Calculated properties

tetragonal Ga₂Se₂Te (#109), -0.75% (001) biaxial strain; SOGGA; average volume per atom: 27.2 A^3/atom; vs experiment: unstrained Ga2Se2Te (I41md): volume 28.26 Å³/atom (diffraction)